First-principles data

| Crystal | Space group | expt. | Theory | ε_∞ (r2SCAN) |
|---|---|---|---|---|
| hardystonite (Ca₂ZnSi₂O₇) | - | - | r²SCAN | 2.88 |
| Ag₂HgSe₂ | P2₁/c, monoclinic | - | r²SCAN | 11.06 |
| Ba5Sb2O2 | Ima2 | - | r²SCAN | 6.79 |
| S₂O₅F₂ | P4̄2₁c, tetragonal | - | r²SCAN | 2.11 |
| pyrite-type CdS₂ | Pa3̄, cubic | - | r²SCAN | 6.67 |
| CaC₂O₄ | Pmna, orthorhombic | - | r²SCAN | 2.22 |
| HgSb₂O₆ | P3̄1m, trigonal | - | r²SCAN | 4.41 |
| spinel ZnGa₂O₄ | - | electronic permittivity = 3.78 (single crystal, infrared ellipsometry) | r²SCAN | 3.84 |